Simulation summary

monoclinic ordered Hf0.5Zr0.5O2 (P2_1/c); r2SCAN; shear modulus: 100 GPa; Young's modulus: 260 GPa
tetragonal LiPdH (P4/mmm); r2SCAN+rVV10; shear modulus: 43 GPa; Young's modulus: 112 GPa
cubic neodymium hexaboride (NdB6) (Pm-3m); PBEsol; shear modulus: 112 GPa; Young's modulus: 279 GPa
Zr3N4 (Pnma); r2SCAN; shear modulus: 97 GPa; Young's modulus: 251 GPa [observed: Zr3N4 (Pnma): Young's modulus 171.5 GPa (film, mean of five paired hardness and modulus readings)]
CsSc3S5 (C2/m); r2SCAN+rVV10; shear modulus: 30 GPa; Young's modulus: 73 GPa
cubic Mg6GeO8 (Fm-3m); r2SCAN; shear modulus: 113 GPa; Young's modulus: 272 GPa
cubic WMn2Be (Fm-3m); PBEsol; shear modulus: 107 GPa; Young's modulus: 282 GPa
Pb3HgRu4O14 (R-3m); r2SCAN; shear modulus: 86 GPa; Young's modulus: 218 GPa